First-principles data

formula; symmetry; system; theory; remark; result; expt.
triclinic C14H12Br4; P-1; external pressure of 1 GPa; HSE06+D3; -; "calculated minimum direct band gap 3.578 eV; orientationally averaged effective hole mass (harmonic average) 1.560 m_0"; -
monoclinic GeBiSbTe4; Cm; -3.6% (100) biaxial strain; HSE06; -; calculated Eg 0.2 eV; unstrained GeBiSbTe4 (trigonal, R-3m): band gap = 0.2 eV
triclinic C16H11IO; P1; external pressure of 2 GPa; GLLB-SC; -; orientationally averaged effective hole mass (harmonic average) 2.053 m_0; -
orthorhombic KSiO2H; Cmcm; -; PBEsol; doubtful; orientationally averaged effective hole mass (harmonic average) 4.274 m_0; -
orthorhombic silver iron gallium telluride AgFe2GaTe4; Aem2; -; PBEsol+DMFT; not the ground state; "largest local d moment surviving at long times in the paramagnet 2.719 μ_B; largest unscreened (instantaneous) d-shell local moment 2.861 μ_B"; -
monoclinic cadmium tin mercury telluride Cd2Sn2HgTe5; Cm; -; HSE06; doubtful: it includes the strain energy of another functional's geometry; ΔHf -0.3 eV atom⁻¹; -
orthorhombic intermetallic Ti3MoMn4; Fmmm; -; PBEsol; -; "crystallographic density Dx 7.503 g/cm3; mean NN distance 2.537 Å; cell length a 5.881 Å; b-axis lattice constant 8.324 Å; lattice parameter c 16.61 Å; mean distance d_avg of the 8 nearest atoms from the Mo site 2.542 Å"; -
trigonal Na2BeGeAs2; P3m1; -; PET-OMAD-S (machine-learned potential); -; B0 39 GPa; -
orthorhombic intermetallic AlCoNiCu; Pmmm; -; SevenNet-0 (machine-learned potential); "doubtful: it relaxed to a cell whose proportions differ from the given one's by over 8%; without LO-TO splitting"; highest Γ-point phonon frequency 299 cm-1; -
L12 PdCu3; -; uniaxial strain ε = +2% along [001]; r2SCAN; -; "D(E) averaged from about 0.2 eV below to about 0.2 eV above EF 0.359 states/eV per atom; average band velocity magnitude at EF 7.336 10⁵ m/s; E_strained − E_unstrained 1.524 meV atom⁻¹; uniaxial tensile stress (negative in compression) 2.126 GPa"; -
FeSe; P63/mmc; -; HSE12s; not the ground state; calculated Eg 0.0 eV; -
orthorhombic BaPbNCl; Pmm2; -; LDA; -; "D(E) averaged from about 0.2 eV below to about 0.2 eV above EF 0.287 states/eV per atom; average band velocity magnitude at EF 3.894 10⁵ m/s"; -
rhombohedral intermetallic Mo3Rh2Cu3; R32; -; MACE-MPA-0 (machine-learned potential); -; "elastic stiffness coefficient c44 79.29 GPa; VRH Poisson's ratio 0.355; polycrystalline longitudinal sound velocity 5.649 km/s; speed of sound (shear waves, polycrystal) 2.679 km/s; Debye temperature from elastic constants 370.0 K"; -
orthorhombic vanadium dioxide (VO2); Fmm2; lattice parameters set to TaO2 values; LDA; -; "D(E) averaged from about 0.2 eV below to about 0.2 eV above EF 0.688 states/eV per atom; average band velocity magnitude at EF 1.688 10⁵ m/s; spin polarisation in the vicinity of the Fermi level -24.32 %; maximum site-projected spin moment 0.393 μ_B"; -
orthorhombic Au2SiS2Se; Imm2; -; HSE06; -; D(E) averaged from about 0.2 eV below to about 0.2 eV above EF 0.046 states/eV per atom; -
rhombohedral rubidium potassium gold antimonide Rb2KAu3Sb2; R-3m; -; MACE-MPA-0 (machine-learned potential); -; "elastic stiffness coefficient c44 3.74 GPa; VRH Poisson's ratio 0.406; polycrystalline longitudinal sound velocity 2.079 km/s; speed of sound (shear waves, polycrystal) 0.829 km/s; Debye temperature from elastic constants 86.05 K"; -
Zn4HgSeTe4; P1; -; HSE06; -; "cell length a 6.140 Å; b-axis lattice constant 7.500 Å; lattice parameter c 7.515 Å; crystallographic density Dx 6.049 g/cm3; mean NN distance 2.591 Å; distance from tellurium to the closest atom in its first coordination shell 2.647 Å"; -
orthorhombic intermetallic TaV2Ni6Zn3; Cmmm; -; HISS+SOC; -; D(E) averaged from about 0.4 eV below to about 0.4 eV above EF 0.351 states/eV per atom; -
cubic intermetallic MgNbOsAl; F-43m; -; PBEsol; doubtful: the gap is so narrow that the bands may be inverted; orientationally averaged effective hole mass (harmonic average) 0.508 m_0; -
tetragonal nickel bismuth tin antimonide Ni4BiSn2Sb; I4/mmm; -; rev-vdW-DF2; doubtful: it includes the strain energy of another functional's geometry; ΔHf 0.1 eV atom⁻¹; -
tetragonal yttrium scandium tin carbide YSc2SnC; P4/mmm; -; r2SCAN; -; "D(E) averaged from about 0.2 eV below to about 0.2 eV above EF 0.479 states/eV per atom; GH 78.69 GPa; isotropic Young's modulus in the Voigt–Reuss–Hill (VRH) scheme 186.7 GPa; elastic stiffness coefficient c11 216.0 GPa; elastic stiffness coefficient c12 52.76 GPa; elastic stiffness coefficient c13 35.66 GPa"; -
Mg2ScTaO6; R3; -; HSE06; -; atomic volume 11 Å^3/atom; -
rhombohedral Al2NP; R3m; -; PET-OMat-S (machine-learned potential); -; atomic volume 15 Å^3/atom; -
orthorhombic intermetallic Nb2VNi; Ama2; uniaxial strain ε = -1.6% along [010]; HSEsol+SOC; -; D(E) averaged from about 0.2 eV below to about 0.2 eV above EF 0.708 states/eV per atom; -
monoclinic Sr2CoB2O6; C2/m; -1.5% (001) biaxial strain; HSE06; -; magnetic moment per atom 0.3 μ_B/atom; -
trigonal Sn3Cl2Br4; P-3m1; -; rVV10; -; calculated Eg 2.0 eV; -
cubic lithium niobium ruthenium silicide LiNbRuSi; F-43m; -; RPA@r2SCAN; doubtful: it includes the strain energy of another functional's geometry; ΔHf -0.5 eV atom⁻¹; -
vacancy-ordered double perovskite rubidium hexachloroplatinate(IV); -; -; evGW0@r2SCAN; -; calculated minimum direct band gap 4.814 eV; -
cubic cadmium mercury sulfide CdHg3S4; P-43m; -1.5% (110) biaxial strain; TM; -; "E_strained − E_unstrained 1.744 meV atom⁻¹; average in-plane stress (σxx + σyy)/2 (tensile > 0) -0.617 GPa"; -
monoclinic SrCaIrGaO6; Cm; -; r2SCAN; -; magnetic moment per atom 0.2 μ_B/atom; -
orthorhombic scandium disilicide (ScSi2); Cmcm; -; PET-OMat-S (machine-learned potential); -; atomic volume 17 Å^3/atom; ScSi2 (P6/mmm): volume = 14.97 Å³/atom (diffraction)
R-niobium(V) oxide; C2/m; +1% (010) biaxial strain; TASK; -; orientationally averaged effective hole mass (harmonic average) 2.025 m_0; -